formula, symmetry, case, method, result, observed
Ru2Rh4Ni5 intermetallic, #2, -, PBEsol, calculated E_gap 0.0 eV, -
33R-SiC, -, -, PET-OMAD-S (machine-learned potential), cell volume per atom 10 Å^3/atom, SiC (P3m1): volume = 10.35 Å³/atom (diffraction)
RuCu3Al4 intermetallic, #123, -, r2SCAN, cell volume per atom 13 Å^3/atom, -
hafnium tin sulfide (Hf4SnS10), #12, -, PET-OMAD-S+D3(BJ) (machine-learned potential), B_0 47 GPa, -
tungsten selenide (WSe2), #187, at p = 2 GPa, AK13, calculated min. direct gap 1.773 eV, WSe2 (P63/mmc) at ambient pressure: smallest direct gap = 1.62 eV (spectroscopic ellipsometry)
barium copper chloride (Ba2CuCl6), #139, -, SevenNet-0 (machine-learned potential), elastic modulus C44 4.40 GPa; ν_VRH 0.386; aggregate compressional wave velocity V_P 3.317 km s⁻¹; isotropic aggregate V_S 1.429 km s⁻¹; elastic Debye temperature θ_D 162.8 K, -
Pt6GaSn intermetallic, #225, -, r2SCAN, "near-Fermi-level density of states (DOS, window half-width ≈ 0.2 eV) 0.487 states/eV per atom", -
AlB6As7, #146, -, PET-OMat-S (machine-learned potential), Voigt–Reuss–Hill shear modulus 93.47 GPa; isotropic Young's modulus in the Voigt–Reuss–Hill (VRH) scheme 220.3 GPa; elastic modulus C11 246.9 GPa; elastic modulus C12 49.60 GPa; elastic modulus C13 43.33 GPa; elastic modulus C33 262.0 GPa, -